Simulation summary

## Bi4Se3S3 in Pmc21
phonons at Γ and the response to a field (r2SCAN+rVV10) results
relative permittivity εr (static, AMSET input): 72.7
effective polar-optical-phonon (POP) energy: 21 meV

## BaGa4O7 in C2/c
HSE06 results
ΔEf: -2.18 eV atom⁻¹

## orthorhombic gadolinium manganite
Boltzmann equation in r2SCAN+U results
off-diagonal share of the phonon thermal conductivity at 300 K in an r2SCAN+U BTE calculation: 7.25 %
mean phonon Γ/ω (r2SCAN+U, 300 K): 1.9 %

## monoclinic Ag1 Cd1 In1 Se3 in Cm, #8
Boltzmann equation in r2SCAN+rVV10 results
r2SCAN BTE coherent share of κ_lat at 300 K: 12.79 %
lattice thermal conductivity anisotropy ratio κ_max/κ_min at 300 K (BTE, r2SCAN): 1.61
lowest directional κL at 300 K (r2SCAN, phonon BTE): 0.63 W m-1 K-1
average relative linewidth ⟨Γ/ω⟩ at 300 K from the r2SCAN phonon Boltzmann equation: 5.26 %
average lattice thermal conductivity at 300 K from the Boltzmann transport equation with r2SCAN: 0.78 W m-1 K-1

## trigonal niobium hemicarbide in P-3m1, #164
r2SCAN+D4 results
rigidity modulus: 100 GPa
elastic modulus (E): 263 GPa

## orthorhombic Fe5 Ni1 in Cmmm, #65
r²SCAN results
mass per unit volume: 8.05 g/cm^3
E_compound − E_competing phases: 8 meV/atom
cohesive energy per atom: 4.71 eV atom⁻¹
total DOS at the Fermi energy: 0.52 per eV per atom

## orthorhombic Sb1 Sc4 Te3 in Cmmm, #65
a calculation of the electrons' pair interaction (RPA screening on LDA's bands, with Morel-Anderson retardation) results
Coulomb pseudopotential μ* for a phonon energy of 25 meV: 0.11

## orthorhombic Gd4 O4 Se3 in Amm2, #38
Boltzmann equation in the hybrid HSE06 results
remark: without scattering by spins
κ_lat anisotropy (most conductive over least conductive direction) at T = 300 K in HSE06: 2.92
phonon thermal conductivity κph at 300 K in the direction of poorest heat conduction, calculated with HSE06: 2.09 W m-1 K-1
average κL at 300 K (HSE06, BTE): 4.46 W m-1 K-1

## FeCo4Ga in P3m1
r²SCAN results
bulk modulus B: 186 GPa

## orthorhombic sodium metagallate in Pna2_1, #33
AMSET without the carriers' screening of phonons (r2SCAN's bands fitted to HSE06's, with spin-orbit coupling) results
μn at 600 K from AMSET: 18 cm²/(V s)
AMSET power factor at 600 K and optimal electron doping: 1.7 μW/(cm K²)
thermoelectric power from AMSET for 10¹⁹ electrons/cm³ at 600 K: -240 μV/K
peak n-type ZT at 600 K with an assumed lattice thermal conductivity: 0.09
electron mobility μe at 600 K along the second-highest-mobility axis (AMSET): 18 cm²/(V s)
Fröhlich scattering rate for electrons in the pristine material at 600 K: 217.1 per ps

## Mg4ZnS5 in R3m
DD-r2SCANH with spin-orbit coupling results
difference between the lowest direct and fundamental band gaps (E_dir − Eg) in DD-r2SCANH: 0.00 eV

## YSb3Te6 in R3m
r2SCAN+D4 results
rigidity modulus: 19 GPa
elastic modulus (E): 46 GPa

## ScCrO3 in Pnma
r2SCAN+U results
average volume per atom: 10.0 A^3/atom

## rhombohedral Bi1 Te3 Y1 in R3m, #160
r2SCAN+rVV10 results
lattice contribution to the thermal conductivity at 300 K, maximized over direction (Boltzmann equation, r2SCAN functional): 2.87 W m-1 K-1

## perovskite lanthanum tungsten nitride
r2SCAN+rVV10 results
ΔEf: -1.29 eV atom⁻¹

## Ni3Bi2S2 in C2/m
r2SCAN+rVV10 results
average volume per atom: 18.0 A^3/atom
expt.: volume = 18.28 Å³/atom (diffraction)

## CaNdAlO4 in I4mm
HSE06 results
remark: 4f levels left out
theoretical band-gap energy: 4.69 eV

## tetragonal Bi1 Te2 Th3 in P4/mmm, #123
r2SCAN+rVV10 results
net magnetization: 0.00 μ_B/atom

## Ni3In in P63/mmc
r2SCAN, at 300 K with vibrations results
mean atomic volume at T = 300 K (r²SCAN, lattice vibrations included): 12.85 A^3/atom

## orthorhombic Ga3 Rh2 Sr1 in Cmcm, #63, (110) surface
r²SCAN results
electron work function: 3.49 eV

## tetragonal ordered Sr0.5Ca0.5CuO2 in P4/mmm, #123
r2SCAN+U results
rigidity modulus: 74 GPa
elastic modulus (E): 186 GPa

## SrRh3Si2 in Imma
r²SCAN results
ΔEf: -0.95 eV atom⁻¹

## Hg4TeS3 in R3m
r2SCAN+rVV10 results
net magnetization: 0.00 μ_B/atom

## cubic Au3 Hf1 Te4 in P-43m, #215
r²SCAN results
net magnetization: 0.00 μ_B/atom

## Ba3Ga3TaSi2O14 in P321, (20-21) surface
r²SCAN results
remark: may be polar
surface formation energy: 1.25 J/m^2

## Bi2SnSe4 in R-3m
HSE06+D3 results
ΔEf: -0.43 eV atom⁻¹

## Sr3Al3TaSi2O14 in P321, (10-10) surface
r²SCAN results
IP: 6.03 eV

## monoclinic O1 S2 Y2 in P2_1/c, #14, (001) surface
r²SCAN results
surface formation energy: 0.87 J/m^2

## β′-AgZn in Pm-3m, (211) surface
r²SCAN results
surface formation energy: 1.01 J/m^2

## Ti5CuSb3 in P63/mcm
r²SCAN results
bulk modulus B: 129 GPa

## CrP2O7 in P21
Boltzmann equation in r2SCAN+U results
remark: without scattering by spins
lattice thermal conductivity anisotropy κ_max/κ_min at 300 K (r2SCAN+U, BTE): 1.91
lowest directional κL at 300 K (r2SCAN+U, phonon BTE): 2.98 W m-1 K-1
r2SCAN+U BTE lattice thermal conductivity κ_lat at 300 K, averaged over x, y and z: 3.91 W m-1 K-1
orientationally averaged lattice contribution to the thermal conductivity for a crystallite size of 50 nm at 300 K (DFT+U, r2SCAN functional): 2.7 W m-1 K-1

## monoclinic Ag2 O4 Si1 Zn1 in Pc, #7
an optimally tuned hybrid (PBE-based, with a spin-orbit correction) results
theoretical band gap indirectness (E_dir − Eg) from the optimally tuned hybrid: 0.08 eV